First-principles data

We ran PBEsol on YSc4N5 (space group R-3m) and found that its heat of formation is -2.0 eV atom⁻¹.
When alpha-CW is calculated with PBEsol, the ρ<sub>calc</sub> is 15.81 g/cm³, the average nearest-neighbor distance ⟨d<sub>NN</sub>⟩ is 2.191 Å, the lattice parameter a is 2.899 Å, the cell length c is 2.827 Å and the mean bond length between the C site and its 6 nearest neighbours is 2.191 Å. As measured, it has a density of 15.7 g/cm³ (pore-free) and a = 2.906, c = 2.837 Å (simple hexagonal, 298 K).
We ran MACE-MPA-0+D3(BJ) (machine-learned potential) on Mo<sub>4</sub>S<sub>7</sub>Se (space group #8) and found that its cell volume per atom is 18 Å³ per atom.
When Ga2CS (space group R3m) is calculated with MS2, the hole effective mass m<sub>h</sub>* harmonically averaged over directions is 0.280 m_e.
When Ca6SnSiN2 (space group Fm-3m) is calculated with PBEsol, the cell volume per atom is 22 Å³ per atom.
When Ruddlesden-Popper Ba<sub>2</sub>O<sub>4</sub>Sn (space group #139) (biaxially strained by +3% in the (110) plane) is calculated with PBEsol, the strain perpendicular to the (110) plane is -2.008 %.
We ran LAK on S<sub>8</sub>Sn<sub>3</sub>Ti (space group #166) (remark: doubtful: it includes the strain energy of another functional's geometry) and found that its heat of formation is -0.7 eV atom⁻¹.
We ran SevenNet-0 (machine-learned potential) on C14 Laves phase Fe<sub>2</sub>Nb (biaxially strained by -1.5% in the (0001) plane) and found that its cell volume per atom is 13 Å³ per atom.
When L12 PtAu3 (space group Pm-3m) is calculated with PBE (remark: doubtful), the mean density of states in a window of roughly ±0.2 eV centred on E<sub>F</sub> is 0.420 states/eV per atom.
We ran PET-OMAD-S (machine-learned potential) on AlGaN<sub>3</sub>Y (space group #4) and found that its cell volume per atom is 13 Å³ per atom.
We ran PET-OMAD-S (machine-learned potential) on AlBGa<sub>2</sub>N<sub>4</sub> (space group #8) (remark: without LO-TO splitting) and found that its highest phonon wavenumber at q = 0 (without LO–TO splitting) is 814 cm-1.
We ran HSE06@PBE on α-O<sub>3</sub>Sb<sub>2</sub> (biaxially strained by +1% in the (001) plane) and found that its computed bandgap is 4.1 eV. Experiment gives unstrained O3Sb2 (Fd-3m) an optical gap of 4.0 eV (roughly, for indirect transitions, at an unstated temperature, by optical measurements).